First-principles data

| formula | symmetry | case | expt. | method | remark | result |
|---|---|---|---|---|---|---|
| Co2NiSi2Ti | Pmn21 | - | - | PBE | - | density of states within about 0.4 eV of the Fermi energy 0.801 states/eV per atom |
| Au3Sn | I4/mmm | - | - | r2SCAN | - | density of states within about 0.2 eV of the Fermi energy 0.232 states/eV per atom; average Fermi velocity 9.741 10⁵ m/s |
| AgCuSn8 | C222 | - | - | PET-MAD-S 1.6 (machine-learned potential) | without LO-TO splitting | highest phonon wavenumber at q = 0 (without LO–TO splitting) 149 cm^-1 |
| Cu4SbAs | P4mm | - | - | PBEsol | - | density of states within about 0.2 eV of the Fermi energy 0.316 states/eV per atom |
| AlLaO3 | Imma | - | AlLaO3 (Pm-3m): volume = 11.11 Å³/atom (diffraction) | MACE-MPA-0+D3(BJ) (machine-learned potential) | - | volume 10.9 Å³ per atom |
| Ti2AlO4 | Fd-3m | at 9 GPa | - | PBEsol | - | cell parameter a 8.168 angstrom; density 4.552 g/cm3; mean NN distance 1.832 angstrom; d_min(Al–first shell) 1.742 angstrom; first-shell Al bond distance (max.) 1.742 angstrom; volumetric change -3.644 % |
| PtTaTiZn | P4mm | - | - | r2SCAN | - | density 12.76 g/cm3; mean NN distance 2.752 angstrom; cell parameter a 3.363 angstrom; c 5.631 angstrom; mean distance between the titanium site and the 10 closest atoms 2.761 angstrom |
| Br6Cs2Se | Fm-3m | - | - | PBEsol | - | volume 33.9 Å³ per atom |
| ordered GaP0.25As0.75 | Amm2 | uniaxially strained by +1.2% along [100] | - | SevenNet-l3i5 (machine-learned potential) | - | strain energy 0.878 meV per atom; σ_uniaxial (tensile > 0) 1.028 GPa |
| hcp Tc | P63/mmc | +1.2% uniaxial strain along [1-100] | unstrained Tc (hcp, P63/mmc): band gap = 0 eV (a metal, no gap) | PBEsol | - | calculated electronic band gap 0.00 eV |
| Al3N2P | Imm2 | - | - | SevenNet-0 (machine-learned potential) | - | Voigt–Reuss–Hill shear modulus 59.58 GPa; polycrystalline Young's modulus (Hill) 154.6 GPa |
| Mg3Zn2O5 | C2/m | +0.8% biaxial strain in the (001) plane | - | PBE+D4 | - | strain energy 1.274 meV per atom; half-trace of the in-plane stress tensor (compression negative) 2.232 GPa |
| HfZrSe10 | - | sheet, +1% biaxial strain in its plane | - | LDA | - | strain energy 1.915 meV per atom; average in-plane stress σ_2D (+ tensile, − compressive) 0.881 N/m |
| Mg4O7Zn3 | R-3m | ε = +2.25% along [0001], all other strain components zero | - | rigid-ion Morse (force field) | - | strain energy 4.716 meV per atom; σ_uniaxial (tensile > 0) 7.130 GPa |
| Sn2SSe3 | P3m1 | -2.25% biaxial strain in the (0001) plane | - | HSE06@PBE | - | calculated minimum direct band gap 1.512 eV |
| O2Si | Pna21 | - | O2Si (P3221): volume = 12.56 Å³/atom (diffraction) | MACE-MPA-0 (machine-learned potential) | - | volume 15.7 Å³ per atom |
| GeO5W | I4mm | - | - | PBE | doubtful | hole effective mass m_h* harmonically averaged over directions 1.461 m_0 |
| double perovskite Ba2FeMoO6 | Fm-3m | - | - | MS2 | - | calculated minimum direct band gap 1.273 eV |
| PtPdNi2 | Pmmm | - | - | PBE | - | density of states within about 0.2 eV of the Fermi energy 1.509 states/eV per atom; average Fermi velocity 2.484 10⁵ m/s; degree of spin polarisation around E_F -65.79 %; max. atomic spin moment m_s 0.765 μ_B |
| GdGaO3 | R3c | - | - | SevenNet-0 (machine-learned potential) | - | volume 11.8 Å³ per atom |
| 3R-AlCuO2 | - | - | - | r2SCAN | - | calculated electronic band gap 2.25 eV |
| ordered Mg0.25Zn0.75O | Pm | P = 2 GPa | Mg0.25Zn0.75O (alloy, P63mc): band gap = 3.83 eV (film, optical absorption) | WC | - | calculated electronic band gap 1.19 eV |
| MoTe2 | - | sheet, +1.2% uniaxial strain along a shortest lattice vector | - | PBE | - | strain energy 1.369 meV per atom; 2D uniaxial stress σ (positive in tension) 0.939 N/m |
| AlGaMgO4 | Imma | +2% (001) biaxial strain | - | PBE | - | volume 10.4 Å³ per atom |
| CdMgTe3Zn | P3m1 | (0001) plane strained biaxially by +1%, remaining dimensions unchanged | - | HSE06@PBE | - | calculated electronic band gap 1.63 eV |
| HfSTe | - | two-dimensional (2D) nanosheet, strained -1% along both in-plane axes | - | r2SCAN | - | electron affinity (EA) 4.66 eV |
| CuAlNCl | R3m | - | - | PBE | - | calculated electronic band gap 0.00 eV |
| MoS8VW2 | P3m1 | - | - | PBE+D3(BJ) | - | net magnetic moment μ 0.07 μ_B/atom |
| Mo2Se8TaTi | Pmm2 | at the lattice parameters of TiMo2TaS8 | - | r2SCAN+rVV10 | - | mean NN distance 2.502 angstrom; mean distance between the selenium site and the 3 closest atoms 2.513 angstrom |
| ordered YTa0.5Nb0.5O4 | C2 | - | - | MACE-MPA-0 (machine-learned potential) | - | formation energy from the elements -3.35 eV/atom |
| MoSeTe | P-6m2 | +1.2% (0001) biaxial strain | - | LDA | without LO-TO splitting | highest phonon wavenumber at q = 0 (without LO–TO splitting) 331 cm^-1 |
| FHg2I | I4mm | - | - | HSE06@PBE | - | calculated electronic band gap 2.71 eV |